Simulation summary

formula & space group & system & theory & remark & result & experiment \\
\hline
B2 ruthenium aluminide & - & - & OFR2 & - & electronic density of states near the Fermi level (within about 0.2 eV) 0.776 states/eV per atom; Fermi-surface average of v$_F$ 5.664 10⁵ m/s & - \\
W2Nb2C3 & C2/m & - & PET-MAD-S 1.6 (machine-learned potential) & - & compression modulus 270 GPa & - \\
AgCd$_2$GaTe$_4$ & Pm & - & PET-MAD-S 1.6 (machine-learned potential) & - & compression modulus 39 GPa & - \\
GdNbO4 & C2/c & +3% biaxial strain in the (001) plane, other dimensions held & HSE06 & doubtful: the k-points may have missed a band edge, or a crossing of bands & calculated VBM–CBM gap 5.25 eV & GdNbO4 (C2/c): optical gap 4.93 eV (from a fit that allows for excitons, at an unstated temperature, by diffuse reflectance, on a powder) \\
Mo$_2$GaC MAX phase & P6$_3$/mmc & - & r²SCAN & - & cell volume per atom 13.3 Å³/atom & - \\
monoclinic AgCNS & - & - & LC-ωPBE & - & calculated VBM–CBM gap 8.52 eV & AgCNS (C2/c): band gap 3.4 eV (powder, nanostructure, diffuse reflectance) \\
Hf$_6$CdBi$_2$ & P$\bar{6}$2m & - & r²SCAN+rVV10 & - & cell volume per atom 22.4 Å³/atom & - \\
ScFe$_2$CoC & P4/mmm & - & HSE06 & - & cell volume per atom 12.7 Å³/atom & - \\
WRu$_5$Al$_4$ & P4/mmm & - & LAK & - & calculated VBM–CBM gap 0.00 eV & - \\
CuInSb & I4mm & - & r²SCAN & - & cell volume per atom 21.7 Å³/atom & - \\
MoRu$_4$Al$_3$ & P4/mmm & - & AM05 & - & electronic density of states near the Fermi level (within about 0.2 eV) 0.431 states/eV per atom & - \\
Ga6Al2Se5S3 & P3m1 & - & r²SCAN+D3(BJ) & - & calculated direct band gap 1.895 eV & - \\
SrGeSb$_2$O$_8$ & C2/m & - & HSE06 & - & electron effective mass m* 0.39 m₀ & - \\
NbMoRuCu & F-43m & - & WC & - & calculated VBM–CBM gap 0.00 eV & - \\
GaSb & Fm-3m & - & WC & - & cell volume per atom 23.2 Å³/atom & - \\
In3GaAs3P & Cm & - & HSE06 & - & calculated direct band gap 0.781 eV; median of the optical transition energies 4.376 eV & - \\
GaAlNSb & Pmc21 & - & SCAN & - & electronic density of states near the Fermi level (within about 0.2 eV) 0.194 states/eV per atom & - \\
SnSe2 & R-3m & - & MS-PBEl & doubtful: it includes the strain energy of another functional's geometry & E$_f$ -0.31 eV/atom & SnSe2 (P-3m1): formation enthalpy -124.7 kJ/mol, or -0.4308 eV/atom (298 K) \\
CaNi$_2$Pd$_2$Al$_6$ & Amm2 & - & r²SCAN & - & cell volume per atom 15.7 Å³/atom & - \\
Ti$_4$Fe$_5$Ga & P4/mmm & - & LDA & - & electronic density of states near the Fermi level (within about 0.2 eV) 0.442 states/eV per atom & - \\
Sn$_3$Pb$_3$S$_2$Te$_4$ & Pm & - & r²SCAN & - & cell volume per atom 31.5 Å³/atom & - \\
BaSrCl4 & P4/mmm & - & LDA & doubtful & hole conductivity effective mass (directional harmonic mean) 1.117 m₀ & - \\
HfPo & P6$_3$/mmc & - & r²SCAN & - & cell volume per atom 25.8 Å³/atom & volume 23.95 Å³/atom (diffraction) \\
Ba2Zn7In & P-4m2 & - & PET-OMat-S (machine-learned potential) & doubtful: it relaxed to a cell whose proportions differ from the given one's by over 8% & cell volume per atom 23.7 Å³/atom & - \\
Zr$_2$HfTaC$_2$N$_2$ & C2/m & - & SevenNet-0 (machine-learned potential) & without LO-TO splitting & highest Γ-point phonon frequency 600 1/cm & - \\
ScV$_2$ & P6/mmm & under biaxial strain of +1% in the (0001) plane & HSE06 & - & electronic density of states near the Fermi level (within about 0.2 eV) 0.550 states/eV per atom; Fermi-surface average of v$_F$ 4.315 10⁵ m/s; E$_{strained}$ − E$_{unstrained}$ 2.940 meV per atom; mean in-plane stress σ$_∥$ (positive = tensile) 2.791 GPa & - \\
Mn$_2$Ni$_2$Au & P4/mbm & - & HSE06 & - & calculated VBM–CBM gap 0.00 eV & - \\
AgCuZnSnSe4 & C2 & I-4 order & HSE06 & - & calculated VBM–CBM gap 0.90 eV & AgCuZnSnSe4 (alloy, I-4): band gap 1.12 eV (film) \\
Ti2Ag3 & I4/mmm & at 5 GPa & HSEsol & - & cell volume per atom 16.1 Å³/atom & - \\
IrCo$_3$Ni & Imm2 & under biaxial strain of -1% in the (010) plane & PBEsol & - & maximum first-shell bond length around nickel 2.528 angstrom; strain along the (010) plane normal 1.067 % & - \\
YIr2In & P63/mmc & +1.5% uniaxial strain along [1-100] & PBEsol & - & cell volume per atom 19.3 Å³/atom & - \\
Ru2Co11NiZn2 & I4/mmm & +1% biaxial strain in the (001) plane & PBEsol & - & lattice parameter a 5.054 angstrom; cell parameter along the c axis 13.84 angstrom; ρ 9.771 g cm⁻³; mean NN distance 2.479 angstrom; shortest Zn–neighbor distance in the first coordination shell 2.495 angstrom; maximum first-shell bond length around zinc 2.527 angstrom & - \\